We ran revTPSS on MgGaB2C2 (Pmm2) and found that its density of states within about 0.2 eV of the Fermi level is 0.172 states/eV per atom. When InGaN2 (P3m1) is calculated with DFT (r2SCAN), the calculated band gap is 0.68 eV. Experiment gives In0.5Ga0.5N (alloy, wurtzite, P63mc) a band gap of 1.75 eV (film, 295 K, optical absorption). When ZnSn$_{2}$Se$_{3}$ (No. 164) is calculated with DFT (PBE) (remark: without LO-TO splitting), the highest zone-center phonon frequency is 156 cm⁻¹. When InGaSb$_{2}$ (No. 156) ((0001) in-plane biaxial strain of -2%) is calculated with PET-OMat-S (machine-learned potential), the energy relative to the unstrained cell is 7.375 meV/atom and the mean in-plane stress, positive in tension is -1.858 GPa. We ran DFT (PBEsol) on PdCo (No. 166) (at 3 gigapascals) and found that its density of states within about 0.2 eV of the Fermi level is 1.075 states/eV per atom, its mean Fermi velocity is 3.600 10⁵ m/s, its spin polarisation near the Fermi level is -73.60 % and its largest spin moment on one atom is 1.871 μB. In experiments on PdCo (alloy, Fm-3m) at ambient pressure, the ordered moment is 2 μB (for Co, neutron diffuse scattering). When InCuGa2O4 (P-6m2) (+0.8% biaxial strain in the (10-10) plane) is calculated with DFT (PBEsol), the volume is 11.9 Å³ per atom. When HfP (No. 225) is calculated with PET-OMat-S (machine-learned potential), the longitudinal speed of sound in a polycrystal is 4.957 km/s, the transverse speed of sound in a polycrystal is 2.768 km/s and the elastic Debye temperature is 350.4 K. We ran PBE+D3(BJ) on ZrHf$_{2}$SSe$_{5}$ (No. 156) ((0001) in-plane biaxial strain of +0.8%) and found that its lowest optical phonon at the zone centre (negative if imaginary) is 20.03 cm⁻¹. We ran rev-vdW-DF2 on W$_{4}$S$_{3}$Se$_{5}$ (No. 156) ((0001) in-plane biaxial strain of -2%) and found that its hole mass (harmonic mean over directions) is 1.088 m_e, its energy relative to the unstrained cell is 13.00 meV/atom and its mean in-plane stress, positive in tension is -5.389 GPa. We ran DFT (PBEsol) on SiGe (No. 119) and found that its volume is 16.6 Å³ per atom. We ran DFT (r2SCAN) on R-phase FeBiO$_{3}$ (at 2.5 gigapascals) and found that its net magnetic moment is 0.00 μB per atom. Experiment gives FeBiO3 (perovskite) a saturation moment per atom of 0.01 μB (in a saturating field, 5 K, weak ferromagnetism of canted antiferromagnet, epitaxial film, SQUID magnetometry). When OsCu$_{4}$N$_{4}$ (No. 215) is calculated with PET-OMat-S (machine-learned potential), the formation energy is 0.58 eV per atom. When ZnSnPAs (I212121) is calculated with MACE-MPA-0+D3(BJ) (machine-learned potential), the volume is 23.8 Å³ per atom. We ran DFT (r2SCAN) on In$_{2}$GaAsSb$_{2}$ (No. 156) and found that its volume is 30.9 Å³ per atom. When V$_{2}$Ti$_{3}$C$_{2}$N$_{3}$ (No. 160) is calculated with DFT (r2SCAN), the volume is 9.3 Å³ per atom. We ran vdW-DF-cx on VNbC (No. 156) ((11$\bar{2}$0) in-plane biaxial strain of +4.5%) and found that its volume is 13.2 Å³ per atom. When CrAgO$_{2}$ (No. 12) ((100) in-plane biaxial strain of -2%) is calculated with DFT (PBEsol), the mean electron effective mass is 0.76 electron masses. We ran DFT (PBE) on MoCr$_{3}$O$_{12}$ (No. 99) and found that its volume is 15.2 Å³ per atom. We ran DFT (PBEsol) on alpha-NaS ((0001) in-plane biaxial strain of +2.4%) and found that its calculated smallest direct gap is 1.615 eV. When Sc2InN3 (P-3m1) (+2% biaxial strain in the (0001) plane) is calculated with r²SCAN+D3(BJ), the energy relative to the unstrained cell is 13.55 meV/atom and the mean in-plane stress, positive in tension is 9.013 GPa. We ran DFT (PBE) on Sc3In3AlN7 (Cm) and found that its hole mass (harmonic mean over directions) is 0.736 m_e. When GeWO$_{5}$ (No. 38) is calculated with PET-OMAD-S (machine-learned potential), the bulk modulus is 191 GPa. We ran AM05 on Co$_{2}$NCl (No. 156) and found that its net magnetic moment is 0.32 μB per atom. When MgAgAs-type NiLuSb ((111) in-plane biaxial strain of +3.6%) is calculated with MACE-MPA-0 (machine-learned potential), the lowest optical phonon at the zone centre (negative if imaginary) is 139.9 cm⁻¹.